formula & symmetry & case & functional & remark & result & experiment \\
\hline
Ni$_5$In & #65 & alternating spin-up and spin-down (100) planes & DFT-PBEsol & - & lattice parameter a 3.629 Å; unit cell dimension b 10.69 Å; unit-cell edge length c 3.630 Å; theoretical density 9.628 g/cm3; average nearest-neighbor distance ⟨d$_{NN}$⟩ 2.467 Å & - \\
ordered Cs$_{0.5}$Na$_{0.5}$Br & #129 & +0.75% equibiaxial strain in (001) & mTASK & - & electron band mass 0.43 mₑ & - \\
Xe & Im-3m & at 0.5 GPa & HSE06+D3 & - & lattice parameter a 4.953 Å; theoretical density 3.588 g/cm3; average nearest-neighbor distance ⟨d$_{NN}$⟩ 4.290 Å; shortest Xe–X distance (X in the first shell) 4.290 Å; longest center-to-vertex distance in the Xe coordination polyhedron 4.290 Å; ΔV/V$_0$ -16.80 % & Xe (solid, Fm-3m) at ambient pressure: density 3.77 g/cm³ (solidified gas) \\
hafnon (hafnium silicate) & - & +0.5% [001] uniaxial strain & DFT-HSE06 & - & computed band-gap energy 7.23 eV & unstrained HfSiO4 (amorphous): band gap 6.0 eV \\
Sr2Ni6Sn & C2/m & - & DFT-PBEsol & - & average DOS within approximately ±0.2 eV of the Fermi level 0.870 states/eV per atom & - \\
Pb$_4$SnSe$_2$Te$_3$ & #107 & - & mTASK & - & hole effective mass m$_h$* harmonically averaged over directions 0.147 mₑ & - \\
Sr$_2$SnH$_8$ & #12 & -2% equibiaxial strain in (001) & DFT-PBEsol & - & mean atomic volume 13.8 Å³ per atom & - \\
TiIr & #221 & - & PBEsol+DMFT & - & largest paramagnetic-state d-shell local moment at long times 0.176 μB; largest instantaneous d-shell magnetic moment 1.585 μB; quasiparticle mass renormalization 1.113 & - \\
ZnHg$_2$SSe$_2$ & #156 & at a pressure of 3 GPa & DFT-PBEsol & - & mean atomic volume 19.8 Å³ per atom & - \\
Na$_2$BeGeAs$_2$ & #156 & - & DFT-PBEsol & - & bulk modulus K 41 GPa & - \\
Cs6AgAuSe2 & P-6m2 & - & WC & doubtful: it includes the strain energy of another functional's geometry & formation energy from the elements -0.49 eV/atom & - \\
ReMo$_2$WS$_8$ & - & 2D sheet, -2% uniaxial strain along a shortest lattice vector & PET-MAD-S 1.6 (machine-learned potential) & - & elastic strain energy 4.163 meV atom⁻¹; 2D uniaxial stress σ (positive in tension) -2.325 N/m & - \\
Sc$_2$Rh$_4$ZnAl & #166 & - & MS-B86bl & doubtful: it includes the strain energy of another functional's geometry & formation energy from the elements -0.95 eV/atom & - \\
C7H8As2O2 & Cc & - & AK13 & - & computed band-gap energy 1.56 eV & - \\
Ti$_2$Cu$_3$ & #129 & - & PET-OMat-S (machine-learned potential) & - & mean atomic volume 13.8 Å³ per atom & volume 13.67 Å³/atom (diffraction) \\
Mg$_3$Ag$_2$P$_2$S & #123 & - & DFT-PBEsol & - & average DOS within approximately ±0.2 eV of the Fermi level 0.366 states/eV per atom & - \\
ZnSc$_4$As$_4$S & #160 & - & DFT-PBEsol & - & mean atomic volume 26.0 Å³ per atom & - \\
V$_3$Mn$_2$Al & #123 & - & DFT-PBEsol & - & formation energy from the elements -0.23 eV/atom & - \\
MnRhAsO & #59 & all spins aligned parallel & DFT (LDA) & - & magnetic moment 0.75 Bohr magnetons per atom & - \\
Mg$_3$SnSe$_2$Te$_2$ & #160 & +2.4% equibiaxial strain in (11-20) & DFT-r2SCAN & - & hole effective mass m$_h$* harmonically averaged over directions 0.518 mₑ; elastic strain energy 8.243 meV atom⁻¹; half-trace of the in-plane stress tensor (compression negative) 1.911 GPa & - \\
TiNi2Al & Fm-3m & - & r2SCAN+SOC & - & average DOS within approximately ±0.2 eV of the Fermi level 0.806 states/eV per atom & - \\
Ni2Al3 & I4/mmm & - & DFT-r2SCAN & - & theoretical density 5.293 g/cm3; average nearest-neighbor distance ⟨d$_{NN}$⟩ 2.454 Å; lattice parameter a 2.952 Å; unit-cell edge length c 14.28 Å; average distance from the Ni site to its 12 nearest neighbors 2.640 Å & Ni2Al3 (P-3m1): density 4.787 g/cm³ (X-ray) \\
Ir$_4$Fe & #166 & - & MACE-MPA-0 (machine-learned potential) & - & mean atomic volume 14.0 Å³ per atom & - \\
Ca$_2$PbCl$_6$ & #162 & P-31m chemical order, 33% hetero-pairs & PET-OMAD-S+D3(BJ) (machine-learned potential) & - & formation energy from the elements -2.09 eV/atom & - \\
CdTiCl$_6$ & #148 & - & DFT-PBEsol & - & hole effective mass m$_h$* harmonically averaged over directions 1.247 mₑ; shear modulus (VRH average) 16.43 GPa; polycrystalline Young's modulus (Hill) 40.84 GPa; elastic stiffness coefficient c$_{11}$ 44.35 GPa; elastic stiffness coefficient c$_{12}$ 11.11 GPa & - \\
Rb$_2$NiBr$_5$ & #107 & - & DFT-HSE06 & - & computed band-gap energy 0.97 eV & - \\
ordered Ba$_{0.25}$Sr$_{0.5}$Ca$_{0.25}$MgCoGe$_2$ & #139 & - & DFT-PBEsol & - & formation energy from the elements -0.24 eV/atom & - \\
Al$_3$B$_4$N$_7$ & #160 & +1% [11-20] uniaxial strain & DFT-r2SCAN & - & mean atomic volume 7.9 Å³ per atom & - \\
TiPt$_8$ & #139 & -1% [001] uniaxial strain & DFT-r2SCAN & - & average DOS within approximately ±0.2 eV of the Fermi level 0.889 states/eV per atom; elastic strain energy 0.759 meV atom⁻¹; uniaxial tensile stress (negative in compression) -1.605 GPa & - \\
PdNi7Si8 & Cm & - & DFT-PBEsol & - & mean atomic volume 12.2 Å³ per atom & - \\
CsAlTe$_2$ & #40 & - & DFT-PBEsol & - & electron band mass 0.63 mₑ & - \\
Li$_5$NI$_2$ & #71 & lattice parameters set to Li$_5$NBr$_2$ values & DFT-r2SCAN & doubtful & hole effective mass m$_h$* harmonically averaged over directions 2.659 mₑ & - \\